crystal, symmetry, system, functional, remark, result, measured
C11b molybdenum disilicide, -, -, PBE+D2, -, density of states at the Fermi level 0.081 states/eV per atom; energy relative to the P6222 structure -30.44 meV/atom, -
Bi2TeI, R-3m, -1.5% biaxial strain in the (0001) plane, CHGNet 0.3.0+D3(BJ) (machine-learned potential), -, "energy relative to the unstrained cell 0.706 meV/atom; mean in-plane stress, positive in tension -0.199 GPa", -
KLaTi2O6, I-42m, under biaxial strain of +3% in the (001) plane, HSE, -, computed smallest direct gap 3.265 eV, -
Cr2Fe2Zr2Si5, Ibam, -, GGA-PBE, -, lattice constant a 7.583 Å; lattice constant b 15.88 Å; lattice constant c 4.965 Å, -
ordered GaP0.5As0.25Sb0.25, R3m, lattice parameters set to In4P2AsSb values, MACE-MPA-0 (machine-learned potential), without LO-TO splitting, top optical phonon 271 cm⁻¹, -
Sr3ZrTi2O9, P4/mmm, -, GGA-PBE, -, computed band gap 1.76 eV, -
ordered CdSe0.5Te0.5, P3m1, -, revPBE, doubtful: it includes the strain energy of another functional's geometry, energy of formation -0.52 eV per atom, -
W4FeNiB4, C2/m, -, MACE-MPA-0 (machine-learned potential), without LO-TO splitting, top optical phonon 625 cm⁻¹, -
ordered In0.2Sc0.8N, I4/m, -, GGA-PBEsol, without LO-TO splitting, top optical phonon 549 cm⁻¹, -
HfZr4C2N3, R-3m, +1.2% uniaxial strain along [0001], GGA-PBE, -, lattice constant a 3.269 Å; lattice constant c 40.60 Å; density 8.081 g/cm³; mean distance to the nearest neighbour 2.299 Å; shortest distance from C to its first shell of neighbours 2.308 Å; longest distance from C to its first shell of neighbours 2.310 Å, -
Zr4O7S, Pmm2, -, PW91, doubtful: it includes the strain energy of another functional's geometry, energy of formation -3.18 eV per atom, -
silver chloride, P6_3mc, -, revPBE, -, lowest optical phonon at the zone centre (negative if imaginary) 22.87 cm⁻¹, -
ordered ZnS0.2Te0.8, R3m, -, SevenNet-l3i5 (machine-learned potential), -, bulk modulus 48 GPa, -
zinc blende aluminum nitride, -, under biaxial strain of +1.6% in the (110) plane, PET-OMAD-S (machine-learned potential), -, volume 10.7 Å³ per atom, unstrained AlN (P63mc): volume = 10.43 Å³/atom (diffraction)
ordered Cd0.2Hg0.8Se, I-4m2, -, GGA-PBE, -, energy of formation -0.29 eV per atom, -
Sr2SnTiO6, P4/mmm, -, SevenNet-l3i5 (machine-learned potential), -, volume 13.1 Å³ per atom, -
GeSi2O6, C2, -, GGA-PBE, -, mean electron mass 0.54 electron masses, -
magnesium oxide, Fm-3m, under biaxial strain of -1.2% in the (001) plane, PBE0@PBE, -, computed smallest direct gap 7.046 eV, "unstrained MgO (cubic, Fm-3m): band gap = 7.5 eV"
PdCo3Si4, R3, -, GFN1-xTB (tight binding), without LO-TO splitting, top optical phonon 380 cm⁻¹, -
Sr2TiPbO6, Amm2, -, MS2, -, hole mass (harmonic mean over directions) 1.243 m_e, -
Cs2GeSnCl6, P4/mmm, -, GGA-PBEsol, without LO-TO splitting, top optical phonon 235 cm⁻¹, -
indium monotelluride, Fm-3m, -, MACE-MPA-0 (machine-learned potential), -, shear modulus (Hill average) 14.99 GPa; Young's modulus (Hill average) 39.46 GPa; elastic constant C11 66.45 GPa; elastic constant C12 20.54 GPa; elastic constant C44 11.19 GPa, -
niobium phosphide, Fm-3m, -, GGA-PBEsol, -, density of states within about 0.2 eV of the Fermi level 0.729 states/eV per atom; shear modulus (Hill average) 88.50 GPa; Young's modulus (Hill average) 229.1 GPa; energy relative to the I41md structure 413.6 meV/atom; Poisson's ratio (Hill average) 0.294; longitudinal speed of sound in a polycrystal 6.832 km/s, -
SrPbZrNbO6, I-4, -, GGA-PBEsol, -, volume 13.4 Å³ per atom, -
33R-SiC, R3m, "+3% uniaxial strain along [11-20], other dimensions held", PET-OMat-S (machine-learned potential), -, "energy relative to the unstrained cell 13.35 meV/atom; uniaxial stress, positive in tension 13.11 GPa", -
YMoSe3, P3m1, uniaxial strain ε = +0.75% along [11-20], LDA, -, density of states within about 0.2 eV of the Fermi level 0.885 states/eV per atom; largest spin moment on one atom 0.000 μB, -
Ti3Ta2Nb3C4, P3m1, +1.2% biaxial strain in the (0001) plane, r²SCAN, -, lattice constant a 3.131 Å; lattice constant c 19.64 Å; density 8.288 g/cm³; mean distance to the nearest neighbour 2.177 Å; shortest distance from Ta to its first shell of neighbours 2.188 Å; longest distance from Ta to its first shell of neighbours 2.190 Å, -
ordered In0.8Ga0.2Sb, Cm, under biaxial strain of -2.4% in the (001) plane, GGA-PBE, -, longest distance from In to its first shell of neighbours 2.865 Å; strain normal to the (001) plane 2.030 %, -
ordered ScIn0.5Ga0.5O3, Cm, under biaxial strain of +1.2% in the (001) plane, GGA-PBEsol, -, lattice constant a 11.52 Å; lattice constant b 3.189 Å; lattice constant c 6.789 Å; density 5.142 g/cm³; mean distance to the nearest neighbour 2.002 Å; shortest distance from Ga to its first shell of neighbours 1.893 Å, -
rutile tin dioxide, P4_2/mnm, -, B3LYP, -, computed smallest direct gap 3.074 eV, band gap = 3.6 eV (bulk)
Ca3ZnCrO6, R-3c, -, PBE+U, -, net moment 0.00 μB per atom, -
ZrSn2S3Se3, -, 2D sheet, GGA-PBEsol, -, mean electron mass 0.38 electron masses, -